compound	symmetry	system	theory	remark	result	expt.
BeSiCTe	-	two-dimensional crystal	DFT-PBE	-	E<sub>form</sub> 0.60 eV per atom	-
orthorhombic Sn<sub>3</sub>SiGe<sub>4</sub>	No. 38	uniaxially strained by +1.6% along [001]	DFT-PBE	-	volume 28.2 Å3/atom	-
monoclinic Ge<sub>3</sub>TiO<sub>8</sub>	No. 10	lattice parameters set to Ge<sub>3</sub>HfO<sub>8</sub> values	GW (G0W0 from PBE)	-	theoretical VBM–CBM gap 2.75 eV	-
Co3NiSi8	I4/mmm	+0.75% biaxial strain in the (001) plane	SevenNet-l3i5 (machine-learned potential)	-	ΔE vs. the undeformed cell 0.558 meV atom⁻¹; mean in-plane stress (negative in compression) 0.938 GPa	-
InS	-	two-dimensional crystal	DFT-PBEsol	-	unit-cell parameter a 3.842 angstrom; mean nearest-neighbour (NN) spacing 2.517 angstrom; vertical height h between the lowest and highest atoms 5.157 angstrom; shortest S nearest-neighbour distance 2.517 angstrom; maximum first-shell bond length around sulfur 2.517 angstrom	-
CuPt-ordered GaAlAs<sub>2</sub>	-	-	DFT-PBE	doubtful	static dielectric constant κ 14.5	-
orthorhombic AlB<sub>3</sub>As<sub>4</sub>	No. 44	-	PBE+D3(BJ)	doubtful	D(E) averaged from about 0.2 eV below to about 0.2 eV above E<sub>F</sub> 0.059 states/eV per atom	-
hexagonal NbWSi	No. 189	-	DFT-PBE	-	mass density 10.84 g/cc; mean nearest-neighbour (NN) spacing 2.574 angstrom; unit-cell parameter a 6.957 angstrom; lattice parameter c 3.343 angstrom; average distance from the W site to its 4 nearest neighbors 2.537 angstrom	-
SnGeO4	Pmn21	-2% biaxial strain in the (010) plane	rigid-ion Morse (force field)	-	ΔE vs. the undeformed cell 10.68 meV atom⁻¹; mean in-plane stress (negative in compression) -8.193 GPa	-
O3-KCrS<sub>2</sub>	-	-	AM05	-	highest spin moment of any atom 2.797 Bohr magnetons	ordered moment = 3.04 μB (powder, for Cr, neutron diffraction)
wurtzite AlN	P63mc	+1.2% biaxial strain in the (0001) plane	PET-MAD-S 1.6 (machine-learned potential)	-	volume 10.6 Å3/atom	unstrained AlN (P63mc): volume = 10.43 Å³/atom (diffraction)
trigonal ZrReS<sub>3</sub>Te	No. 156	-	PBE+D3(BJ)	-	E<sub>form</sub> -0.67 eV per atom	-